Br3GaSi in P2/m, No. 10 by r2SCAN+rVV10 -> net magnetic moment 0.00 μB per atom
Fe3Na7O4S4 in P-4, No. 81 by DFT (r2SCAN) -> net magnetic moment 0.00 μB per atom
CaIrNbO6 in P2_1, No. 4 by r2SCAN+rVV10 -> net magnetic moment 0.22 μB per atom
SiTaW in Pnma, No. 62 by DFT (PBE) -> net magnetic moment 0.00 μB per atom
Ba3Co4O12Sr in Pmm2, No. 25 by r2SCAN+U (remark: the magnetic order is undecided) -> net magnetic moment 0.00 μB per atom
Ge2O4Sr3Te3 in R3m, No. 160 by r2SCAN+rVV10 -> net magnetic moment 0.00 μB per atom
F2Pd in R-3m, No. 166 by DFT (r2SCAN) -> net magnetic moment 0.67 μB per atom
AlCrO4Zn in P-4m2, No. 115 by r2SCAN+U -> net magnetic moment 0.00 μB per atom
AgGaI4 in I-4 by r2SCAN+rVV10 -> net magnetic moment 0.00 μB per atom
Cl2ISb in Pnma, No. 62 by r2SCAN+D4 -> net magnetic moment 0.00 μB per atom
kappa-Ga2O3 in Pna2_1, No. 33 by DFT (r2SCAN) -> net magnetic moment 0.00 μB per atom
Cd2CsI6Rb in P6_3/mmc, No. 194 by r2SCAN+rVV10 -> net magnetic moment 0.00 μB per atom
Ge in F-43m, No. 216 by DFT (r2SCAN) -> net magnetic moment 0.00 μB per atom
O6RuScSr2 in P2_1/c, No. 14 by r2SCAN+rVV10 -> net magnetic moment 0.00 μB per atom
CdCsNaTe2 in Cccm, No. 66 by HSEsol -> net magnetic moment 0.00 μB per atom
LaN3Np in Imma, No. 74 by DFT (r2SCAN) -> net magnetic moment 0.00 μB per atom
Lu4O11P2 in P1, No. 1 by DFT (PBE) -> net magnetic moment 0.00 μB per atom
CaRuSi in P4/nmm, No. 129 by r2SCAN+rVV10 -> net magnetic moment 0.00 μB per atom
AlCsHg2Te4 in I-42d, No. 122 by DFT (PBE) -> net magnetic moment 0.00 μB per atom
NiSc in Pnma, No. 62 by DFT (r2SCAN) -> net magnetic moment 0.00 μB per atom
LaRbS2 in R-3m, No. 166 by hybrid DFT (HSE06) -> net magnetic moment 0.00 μB per atom
C14 Laves phase Tc2Zr by DFT (r2SCAN) -> net magnetic moment 0.00 μB per atom
Co3Hg2O7 in Cm, No. 8 by DFT (r2SCAN) -> net magnetic moment 0.08 μB per atom
C15 TiCo2 in Fd-3m by DFT (r2SCAN) -> net magnetic moment 0.69 μB per atom
PdSTe in P2_12_12_1, No. 19 by r2SCAN+rVV10 -> net magnetic moment 0.00 μB per atom
CoK2O3 in Cmce, No. 64 by r2SCAN+U -> net magnetic moment 0.00 μB per atom
C2GaMn6Zn in Fm-3m, No. 225 by DFT (PBE) -> net magnetic moment 0.00 μB per atom
Cr2Te3 in P-31c, No. 163 by DFT (PBE) -> net magnetic moment 1.21 μB per atom [measured: net moment = 0.8 μB/atom (from magnetisation measurements)]
cubic In2S4Zn in Fd-3m, No. 227 by r2SCAN+rVV10 -> net magnetic moment 0.00 μB per atom
NaGdHgO3 in P21/m by DFT (r2SCAN) -> net magnetic moment 0.00 μB per atom
As3Sr2Zn2 in C2/m, No. 12 by DFT (PBE) -> net magnetic moment 0.00 μB per atom
SiTaTc2 in Cmcm, No. 63 by DFT (r2SCAN) -> net magnetic moment 0.00 μB per atom